First-principles data

Ti₃MoSi₂ (P-3m1) (constrained to the Ti₃MoAl₂ lattice) was studied in GGA-PBEsol, where its basal-plane ρ_e-ph at 300 K equals 103.4 μΩ cm, its ρ_ph(300 K) along c equals 69.01 μΩ cm, its λ_ep equals 0.763 and its electron mean free path at 300 K equals 1.718 nm.
Within GGA-PBEsol, A15 V₃Ge (-1.2% [110] uniaxial strain) is found to have a D(E) averaged from about 0.2 eV below to about 0.2 eV above E_F of 1.511 states/eV per atom, a strain energy E_s of 0.058 meV atom⁻¹ and a longitudinal stress in uniaxial tension (+) or compression (−) of -1.150 GPa.
Ti₅Cr (Cmmm) was studied in AM05 (remark: doubtful: it includes the strain energy of another functional's geometry), where its formation energy equals 0.0 eV atom⁻¹.
Hf₃SnO₈ (I-42m) was studied in GGA-PBEsol, where its static k value equals 78. Measurements on Hf3SnO8 (alloy, Pbcn) find a static permittivity of 13 (dielectric measurement).
Within r²SCAN, Au2In3 (P-3m1) is found to have a basal-plane ρ_e-ph at 300 K of 14.63 μΩ cm, a ρ_ph(300 K) along c of 18.48 μΩ cm, a λ_ep of 0.784 and an electron mean free path at 300 K of 7.250 nm.
CoTaO3 (R-3) was studied in GGA-PBEsol, where its G_Hill equals 38.95 GPa, its Hill-averaged Young's modulus equals 108.2 GPa, its C11 equals 252.4 GPa, its C12 equals 177.2 GPa, its C13 equals 119.0 GPa and its C33 equals 177.0 GPa.
Within optB88-vdW, Y₂PdAg (P4/mmm) (-1% (110) biaxial strain) (remark: doubtful) is found to have a D(E) averaged from about 0.2 eV below to about 0.2 eV above E_F of 0.800 states/eV per atom and a mean Fermi speed of 4.574 10⁵ m/s.
RhNiSb (P4/nmm) was studied in LDA, where its D(E) averaged from about 0.2 eV below to about 0.2 eV above E_F equals 0.175 states/eV per atom.
Within HSE06, Cu₂HgTiSSe₃ (Cm) (remark: doubtful) is found to have a m_e* of 0.64 m0.
Within HSE06, CoPd₃ (P4/mmm) (+2% (001) biaxial strain) (remark: doubtful) is found to have a strain energy E_s of 71.65 meV atom⁻¹.
Within r²SCAN, AuCuAg (P3m1) is found to have a cell volume per atom of 16 Å^3/atom.
magnesium boron nitride (P6₃/mmc) (-0.75% (0001) biaxial strain) was studied in HSE06 (remark: without LO-TO splitting), where its highest optical phonon frequency at Γ equals 1880 cm-1.
Within TM, MgYInCu (F-43m) is found to have a cell volume per atom of 20 Å^3/atom.
Within PET-MAD-S 1.6 (machine-learned potential), Ba₂BN₂H (R-3m) is found to have a formation energy of -1.1 eV atom⁻¹.
Within r²SCAN, BaSrCu₂P₂ (P-3m1) is found to have a lowest ω_opt(Γ) (< 0 if imaginary) of 82.86 cm-1.
Ba₃In₂O₆ (I4/mmm) was studied in GGA-PBEsol, where its lowest ω_opt(Γ) (< 0 if imaginary) equals 55.81 cm-1, its mean high-frequency relative permittivity equals 4.788 and its orientationally averaged refractive index in the long-wavelength limit equals 2.188.